Simulation summary

SnInZnN3 (space group Cm, No. 8) | r2SCANh | computed band gap: 0.64 eV
CuSm2CsSe4 (space group Cmcm, No. 63) | DFT-PBE | crystal density: 5.85 g/cm3 | E_compound − E_competing phases: -9 meV atom⁻¹
CrCs2Cl4 (space group I4_1md, No. 109) | DFT-PBE | crystal density: 3.11 g/cm3 | E_compound − E_competing phases: 208 meV atom⁻¹ | E_coh: 3.06 eV/atom
TaAgK2Se4 (space group Fddd, No. 70) | HSEsol | computed band gap: 2.83 eV
Mn4SeS3 (space group P-43m, No. 215) | DFT-r2SCAN | cell volume per atom: 22.1 Å³/atom
CaCo4O5 (space group Pnnm) | r2SCAN+U | ΔHf: -1.59 eV/atom
LiBa2AuSb2 (space group P-6m2) | r2SCAN+rVV10 | ΔHf: -1.10 eV/atom
Li2Ti2O5 (space group Ccc2) | DFT-PBE | crystal density: 2.46 g/cm3 | E_compound − E_competing phases: 25 meV atom⁻¹ | E_coh: 6.03 eV/atom [measured: Li2Ti2O5 (cubic): density 3.5 g/cm³]
VCa2O3Cl (space group P4/nmm, No. 129) | DFT-r2SCAN | ΔHf: -2.90 eV/atom
LiBC3 (space group Cmmm, No. 65) | DFT-PBEsol | crystal density: 2.08 g/cm3 | total density of states (TDOS) at EF: 0.04 per eV per atom
YPdZn2 (space group Cmcm) | DFT-r2SCAN | crystal density: 7.47 g/cm3 | E_coh: 3.41 eV/atom | total density of states (TDOS) at EF: 0.547 per eV per atom
GdHSe (space group P-6m2, No. 187) | DFT-r2SCAN | magnetic moment: 0.00 μB/atom
Ba2NiF6 (space group I4/mmm) | r2SCAN+U | crystal density: 5.54 g/cm3 | E_compound − E_competing phases: -1 meV atom⁻¹
CrBaO2 (space group Cmcm, No. 63) | r2SCAN+U | ΔHf: -2.40 eV/atom
OsYNaH6 (space group F-43m, No. 216) | DFT-r2SCAN | crystal density: 5.90 g/cm3 | E_coh: 3.63 eV/atom
Na3B5O9 (space group C2, No. 5) | DFT-r2SCAN | magnetic moment: 0.00 μB/atom
ZnPt2Ni (space group I4/mmm, No. 139) | DFT-PBE | max. atomic moment: 0.78 μB | spontaneous magnetization: 0.23 T | spin polarization ratio at the Fermi energy (absolute value): 70 % | E(lowest non-FM order) − E(FM): 2 meV per magnetic atom
Li3As (space group P6_3/mmc, No. 194) | AFQMC on cohesion (with the RPA's size correction) | AFQMC cohesive energy: 2.79 eV/atom | correlation share of E_coh: 40 %
BPO4 (space group C2221) | DFT-r2SCAN | cell volume per atom: 10.2 Å³/atom [measured: BPO4 (P3121): volume 9.48 Å³/atom (diffraction)]
Sc2MgMo3 (space group P63/mmc) | DFT-PBE | ΔHf: 0.10 eV/atom
BiK (space group P2_1/c, No. 14) | r2SCAN+rVV10 | crystal density: 5.15 g/cm3 | E_compound − E_competing phases: -24 meV atom⁻¹ | E_coh: 2.21 eV/atom
PbAgPt (space group Cmcm, No. 63) | DFT-r2SCAN | crystal density: 14.08 g/cm3 | E_coh: 3.90 eV/atom | total density of states (TDOS) at EF: 0.31 per eV per atom
NbNiSr2O6 (space group I4/mmm, No. 139) | DFT-r2SCAN | crystal density: 5.77 g/cm3 | E_coh: 5.85 eV/atom
Cd4La (space group I4/mmm, No. 139) | DFT-r2SCAN | magnetic moment: 0.00 μB/atom
CuGeTeCl (space group P3m1, No. 156) | DFT-r2SCAN | cell volume per atom: 25.3 Å³/atom
SnZnCe (space group P-6m2, No. 187) | DFT-r2SCAN | computed band gap: 0.00 eV
NaMnCl4 (space group Fdd2) | DFT-r2SCAN | max. atomic moment: 3.61 μB | spontaneous magnetization: 0.32 T | E(lowest non-FM order) − E(FM): 5 meV per magnetic atom
VCr2O7 (space group P1, No. 1), element: Li | r2SCAN+U | V_avg for Li intercalation: 3.84 V | theoretical specific capacity for lithium insertion: 98 mAh/g
CaSrF4 (space group Pnma, No. 62) | DFT-r2SCAN | computed band gap: 8.12 eV
NaV3C2O2 (space group P63/mmc) | DFT-r2SCAN | magnetic moment: 0.00 μB/atom
PtMnF8 (space group Imm2, No. 44) | DFT-PBE | magnetic moment: 0.00 μB/atom
FeVO4H (space group Cc, No. 9) | r2SCAN+U | magnetic moment: 0.00 μB/atom